{"compound": "Cl6CrFLi4", "space_group": "F-43m", "method": "r²SCAN+U", "enthalpy of formation [eV per atom]": -1.99}
{"compound": "LiBC", "space_group": "P63/mmc", "method": "r²SCAN+rVV10", "mass density [g/cm³]": 2.18, "E_hull (compound itself excluded from the hull) [meV/atom]": -88, "cohesion energy [eV per atom]": 5.66}
{"compound": "Ba2O7Si2Zn", "space_group": "C2/c", "method": "DFT-r2SCAN", "LTC in the direction of easiest heat flow at 300 K from the phonon Boltzmann equation at the r2SCAN level [W m-1 K-1]": 3.80}
{"compound": "O3Rh2", "space_group": "Pbcn", "method": "DFT-r2SCAN", "LTC in the direction of easiest heat flow at 300 K from the phonon Boltzmann equation at the r2SCAN level [W m-1 K-1]": 51.94}
{"compound": "SrAg2Si2", "space_group": "I4/mmm", "system": "(103) surface", "method": "DFT-r2SCAN", "WF [eV]": 3.70}
{"compound": "GaInSe4Zn", "space_group": "I-4", "method": "r²SCANh", "remark": "without LO-TO splitting", "highest Γ-point phonon frequency [cm-1]": 250}
{"compound": "UHfNb2C4", "space_group": "R3m", "method": "DFT-r2SCAN", "remark": "the magnetic order is undecided", "maximum local magnetic moment [μ_B]": 1.16, "saturation magnetization [T]": 0.17, "abs(P(EF)) [%]": 28, "min(E_non-FM) − EFM [meV per magnetic atom]": 3}
{"compound": "ordered ZrSe1.5S1.5", "space_group": "Pm", "method": "DD-r²SCANH with spin-orbit coupling", "DD-r²SCANH direct–fundamental gap difference Eg,dir − Eg [eV]": 0.06}
{"compound": "Er5P4S", "space_group": "I4/m", "method": "DFT-r2SCAN", "bulk modulus B0 [GPa]": 98}
{"compound": "β-CoGa", "method": "OFR2", "maximum local magnetic moment [μ_B]": 0.49, "saturation magnetization [T]": 0.00, "abs(P(EF)) [%]": 0.00, "min(E_non-FM) − EFM [meV per magnetic atom]": -19}
{"compound": "InNb3O9", "space_group": "P21", "method": "DFT-r2SCAN", "mass density [g/cm³]": 5.66, "E_hull (compound itself excluded from the hull) [meV/atom]": 58, "cohesion energy [eV per atom]": 6.29}
{"compound": "Cu2FeSe4Sn", "space_group": "I-42m", "method": "DFT-r2SCAN", "phonon mean free path at 50% cumulative lattice thermal conductivity at 300 K (BTE, r2SCAN) [nm]": 180.6, "four-phonon scattering rate of heat-carrying phonons normalized to their total rate at 300 K (Boltzmann equation, r2SCAN functional) [%]": 15.7}
{"compound": "B2C6Ca", "space_group": "Fmm2", "method": "DD-RSH-CAM", "computed Eg [eV]": 1.13}
{"compound": "Ge10Ir4Y5", "space_group": "P4/mbm", "method": "DFT-r2SCAN", "minimum Grüneisen parameter of zone-center modes above 50 cm⁻¹": 0.08, "−∂ln ω/∂ln V of the highest-frequency phonon at Γ": 2.34, "slope of wavenumber versus pressure for the highest mode at the Brillouin zone centre [cm⁻¹ per GPa]": 4.93, "maximum phonon frequency ω_max at the Gamma point (no NAC) [cm-1]": 266, "pressure-induced shift rate of the highest-frequency Raman peak [cm⁻¹ per GPa]": 4.93, "bulk modulus B under hydrostatic conditions [GPa]": 126}
{"compound": "GaO3Si", "space_group": "I41/a", "method": "DFT-HSE06", "computed Eg^dir [eV]": 4.66, "computed Eg^SOC [eV]": 4.61}
{"compound": "LiCuIn2Te4", "space_group": "I-4", "system": "(110) surface", "method": "DFT-r2SCAN", "surface energy σ [J/m^2]": 0.34}
{"compound": "O5VY2", "space_group": "C2/c", "method": "r²SCAN+U with independent particles and r²SCAN+U's gap", "high-frequency dielectric constant ε∞ in the independent-particle approximation": 4.24, "linear absorption coefficient at a wavelength of 589 nm [per μm]": 0.00, "theoretical maximum solar cell efficiency for a film 30 nm thick [%]": 1.15}
{"compound": "VO2(M1)", "space_group": "P21/c", "method": "DFT-r2SCAN", "atomic volume [Å³/atom]": 9.7, "expt.": "volume 9.79 Å³/atom (diffraction)"}
{"compound": "O2Zr", "space_group": "Pca21", "method": "HSE06 with spin-orbit coupling", "HSE06+SOC band gap [eV]": 5.48}
{"compound": "schafarzikite-type NiO4Sb2", "method": "r²SCAN+U", "atomic volume [Å³/atom]": 15.1, "expt.": "volume 14.79 Å³/atom (diffraction)"}
{"compound": "BaPd2SnAs", "space_group": "I4/mmm", "method": "DFT-r2SCAN", "unscreened plasma frequency ωp from the r²SCAN functional [eV]": 4.36, "300 K resistivity of 8-nm-wide square nanowires calculated with the r²SCAN functional [μΩ cm]": 34.8, "Ziman resistivity ρe-ph at T = 77 K (r²SCAN) [μΩ cm]": 4.68, "τ_Drude (300 K, r2SCAN) [fs]": 10.7, "temperature coefficient of resistivity (TCR) due to electron-phonon scattering at 300 K [% per K]": 0.348, "resistivity ratio of the least conductive to the most conductive direction at the r2SCAN level": 2.59}
{"compound": "Ca7O2Tl3", "space_group": "Cmmm", "method": "vdW-DF-cx", "total magnetic moment per atom [Bohr magnetons per atom]": 0.00}
{"compound": "Sn2Te3", "space_group": "R-3m", "method": "r²SCAN+rVV10", "remark": "without scattering by electrons; metallic, and in good metals electrons carry most of the heat; the lattice part leaves out scattering by electrons, so may be too high", "r2SCAN-BTE κl ∥ a at 300 K [W m-1 K-1]": 2.29, "BTE-calculated b-direction phonon thermal conductivity κph at 300 K in r2SCAN [W m-1 K-1]": 2.29, "lattice thermal conductivity along [001] at 300 K obtained by solving the BTE with r2SCAN force constants [W m-1 K-1]": 0.77, "average lattice thermal conductivity κL at 300 K without isotope scattering (Boltzmann transport equation, r2SCAN) [W m-1 K-1]": 1.81, "LTC in the direction of easiest heat flow at 300 K from the phonon Boltzmann equation at the r2SCAN level [W m-1 K-1]": 2.29}
{"compound": "CoLa4Sn8", "space_group": "Pmm2", "method": "DFT-r2SCAN", "atomic volume [Å³/atom]": 28.4}